tin monotelluride (space group Pnma), (100) biaxial strain, ε = -3% by MGGAC => calculated band gap 0.00 eV; vs lab value: unstrained SnTe (phase not stated): band gap 0.3 eV (4.2 K, direct, band order inverted at L)
antiperovskite Ca3SnO (space group Pm-3m) by LAK (remark: doubtful: the gap is so narrow that the bands may be crossed or inverted) => calculated band gap 0.04 eV
Ti6ReMoNi4 (space group I4/mmm) by r²SCAN+rVV10 => calculated band gap 0.00 eV
Na2SnZrSeS3 (space group Pm) by HSE06 => calculated band gap 0.33 eV
Ba3SeTe2 (space group P-3m1), on the lattice of Pb3SeTe2 by HSE06 => calculated band gap 1.65 eV
TiIrRuAl6 (space group P4mm) by PBEsol => calculated band gap 0.00 eV
ordered Mg0.2Hg0.8S0.8Se0.2 (space group R3m), (0001) biaxial strain, ε = +0.8% by HSE06 => calculated band gap 0.75 eV
TaTi2W3 (space group Amm2) by r²SCAN => calculated band gap 0.00 eV
LuWO4 (space group P2/c) by HSE06 => calculated band gap 0.00 eV
BaRuAs (space group P4/nmm) by WC => calculated band gap 0.00 eV
Sr2SnTe3Se (space group Ama2) by PBEsol0+SOC => calculated band gap 2.43 eV
BaAuO2 (space group P63/mmc), +3.38% shear strain between [0001] and [11-20] by HISS => calculated band gap 0.00 eV
CsPOBrCl3 (space group P1) by AM05 => calculated band gap 2.71 eV
MnZn2CoSe4 (space group P-42m), +1.5% uniaxial strain along [001] by HSE03 => calculated band gap 1.70 eV
MgCuNiAl (space group F-43m) by HSE06 => calculated band gap 0.00 eV
lithium gallium sulfide (space group P-4m2) by PBEsol => calculated band gap 2.19 eV; vs lab value: LiGaS2 (Pna21): band gap 3.93 eV (300 K, optical absorption)